{"compound": "In4SbP3", "space_group": "P-43m", "system": "+4.5% biaxial strain in the (001) plane, other dimensions held", "method": "PBEsol", "ΔE vs. the undeformed cell [meV/atom]": 40.66, "half-trace of the in-plane stress tensor (compression negative) [GPa]": 4.751}
{"compound": "NbW3S8", "space_group": "#187", "method": "RPBE", "D(E) averaged from about 0.4 eV below to about 0.4 eV above EF [states/eV per atom]": 0.187}
{"compound": "1T-HfSe2", "space_group": "#164", "method": "PBE+D3(BJ)", "lowest q = 0 optical phonon frequency ν_opt (minus sign if imaginary) [cm⁻¹]": 97.84}
{"compound": "WMoS2Se2", "space_group": "Pm", "system": "-1.5% biaxial strain in the (001) plane", "method": "HSE06@PBE", "calculated band gap [eV]": 1.38, "experiment": "WMoS2Se2 (alloy, P63/mmc): optical gap = 1.74 eV (nanostructure, UV-Vis absorbance)"}
{"compound": "WMoS4", "space_group": "Pm", "method": "PBE", "calculated Eg (direct) [eV]": 1.594, "experiment": "Mo0.5W0.5S2 (alloy, P63/mmc): smallest direct gap = 1.86 eV (300 K, A exciton transition energy, exciton binding not added)"}
{"compound": "LiSbO2", "space_group": "#166", "method": "MACE-MPA-0 (machine-learned potential)", "c44 [GPa]": 30.74, "Voigt-Reuss-Hill Poisson ratio ν_VRH": 0.397, "longitudinal wave velocity of the polycrystalline aggregate [km/s]": 4.487, "transverse wave speed cT in a polycrystalline solid [km/s]": 1.858, "Debye temperature from elastic constants [K]": 266.1}
{"compound": "TiPdSi2", "space_group": "Pmc21", "system": "-0.5% biaxial strain in the (100) plane", "method": "LDA (VWN)", "D(E) averaged from about 0.2 eV below to about 0.2 eV above EF [states/eV per atom]": 0.444}
{"compound": "ScNbCo2Sn2", "space_group": "#160", "method": "PBEsol", "D(E) averaged from about 0.2 eV below to about 0.2 eV above EF [states/eV per atom]": 1.152}
{"compound": "Pt3NiGeSi3", "space_group": "#6", "system": "under 2.5 GPa pressure", "method": "LDA+SOC", "D(E) averaged from about 0.2 eV below to about 0.2 eV above EF [states/eV per atom]": 0.281}
{"compound": "Sn2SiGeO8", "space_group": "#65", "method": "SevenNet-0 (machine-learned potential)", "remark": "without LO-TO splitting", "highest Γ-point phonon frequency [cm⁻¹]": 793}
{"compound": "cubic BN", "method": "GW (G0W0 from PBEsol)", "calculated Eg (direct) [eV]": 11.06, "experiment": "BN (hexagonal (layered), P63/mmc): smallest direct gap = 6.42 eV (film, 300 K, photocurrent excitation spectroscopy)"}
{"compound": "Ba2Ge2O5S", "space_group": "#25", "method": "PBE", "volume per atom [Å³/atom]": 16.1}
{"compound": "Bi-II", "method": "PBEsol", "unit-cell parameter a [angstrom]": 6.898, "lattice constant b [angstrom]": 6.037, "c-axis lattice parameter [angstrom]": 3.358, "theoretical density [g/cm³]": 10.75, "average nearest-neighbor distance ⟨dNN⟩ [angstrom]": 3.150, "interaxial angle β in the conventional cell [degrees]": 112.6, "experiment": "Bi (native bismuth, R-3m): density = 9.8 g/cm³"}
{"compound": "BaSrTi2O6", "space_group": "#225", "method": "PBEsol+U", "calculated Eg (direct) [eV]": 2.084, "experiment": "BaSrTi2O6 (alloy, Pm-3m): smallest direct gap = 3.96 eV (film, optical transmittance)"}
{"compound": "HfZrN2", "space_group": "#187", "method": "PBE", "lowest q = 0 optical phonon frequency ν_opt (minus sign if imaginary) [cm⁻¹]": 158.2}
{"compound": "Na2MnCl4", "space_group": "Pbam", "system": "+3% uniaxial strain along [001], other dimensions held", "method": "PBE", "average nearest-neighbor distance ⟨dNN⟩ [angstrom]": 2.636, "minimum first-shell coordination distance d_min of Mn [angstrom]": 2.487, "first-shell Mn bond distance (max.) [angstrom]": 2.635}
{"compound": "SrNb2O6", "space_group": "#123", "system": "+1.5% equibiaxial strain in (001)", "method": "HSE06@PBE", "calculated band gap [eV]": 3.42, "experiment": "unstrained SrNb2O6 (P21/c): band gap = 4.18 eV (powder, UV-vis diffuse reflectance absorption edge)"}
{"compound": "Bi2TeSe", "space_group": "#156", "method": "rVV10", "E_form [eV per atom]": -0.26}
{"compound": "SnSi6C3", "space_group": "#8", "system": "under 3 GPa pressure", "method": "GFN1-xTB (tight binding)", "calculated band gap [eV]": 0.00}
{"compound": "YNbO4", "space_group": "#65", "system": "under 5 GPa pressure", "method": "GW (G0W0 from PBE)", "calculated Eg (direct) [eV]": 3.726, "experiment": "YNbO4 (C2/c) at ambient pressure: band gap = 4.1 eV"}
{"compound": "CsBiNb2O7", "space_group": "P4/mmm", "method": "PBE", "calculated band gap [eV]": 1.61}
{"compound": "Ti2TaVGe2Si6", "space_group": "#5", "system": "uniaxial [010] strain of -2%", "method": "PET-OMat-S (machine-learned potential)", "ΔE vs. the undeformed cell [meV/atom]": 4.719, "longitudinal stress in uniaxial tension (+) or compression (−) [GPa]": -5.388}
{"compound": "GaN", "space_group": "#194", "method": "PBE", "theoretical density [g/cm³]": 6.975, "average nearest-neighbor distance ⟨dNN⟩ [angstrom]": 2.153, "unit-cell parameter a [angstrom]": 3.005, "c-axis lattice parameter [angstrom]": 5.097, "smallest separation between any gallium atom and another atom [angstrom]": 2.153, "experiment": "GaN (P63mc): density = 6.095 g/cm³"}
{"compound": "ZrSeTe", "system": "2D sheet", "method": "PBEsol+SOC", "calculated band gap [eV]": 0.00}
{"compound": "Cd5Al3", "space_group": "F222", "method": "PET-OMat-S (machine-learned potential)", "lowest q = 0 optical phonon frequency ν_opt (minus sign if imaginary) [cm⁻¹]": 40.88}
{"compound": "chalcopyrite CuGaTe2", "space_group": "I-42d", "system": "-0.75% uniaxial strain along [001]", "method": "PBE+D3", "remark": "doubtful: the gap is so narrow that the bands may be crossed or inverted", "calculated Eg (direct) [eV]": 0.117, "experiment": "unstrained CuGaTe2 (chalcopyrite, I-42d): band gap = 1.23 eV"}
{"compound": "YMn4Ni", "space_group": "Cmcm", "method": "PBE", "volume per atom [Å³/atom]": 15.9}
{"compound": "Ta2S5", "space_group": "Pbam", "system": "at 3 GPa", "method": "PBEsol", "enthalpy relative to the Cmmm phase [meV/atom]": -50.12}
{"compound": "ScIn2AlO6", "space_group": "R3", "method": "SevenNet-l3i5 (machine-learned potential)", "c44 [GPa]": 70.38, "Voigt-Reuss-Hill Poisson ratio ν_VRH": 0.310, "longitudinal wave velocity of the polycrystalline aggregate [km/s]": 6.875, "transverse wave speed cT in a polycrystalline solid [km/s]": 3.609, "Debye temperature from elastic constants [K]": 529.6}
{"compound": "CrAlO2Cl2", "space_group": "#25", "system": "[010] axis strained by +3%, remaining dimensions unchanged", "method": "rev-vdW-DF2", "largest atomic spin magnetic moment [μB]": 2.819, "ΔE vs. the undeformed cell [meV/atom]": 8.547, "longitudinal stress in uniaxial tension (+) or compression (−) [GPa]": 5.964}
{"compound": "zincblende MnN", "system": "+1% equibiaxial strain in (110)", "method": "PBEsol", "calculated band gap [eV]": 0.00}
{"compound": "GeSi2N4", "space_group": "#11", "system": "+1% equibiaxial strain in (001)", "method": "PET-OMat-S (machine-learned potential)", "ΔE vs. the undeformed cell [meV/atom]": 2.776, "half-trace of the in-plane stress tensor (compression negative) [GPa]": 3.902}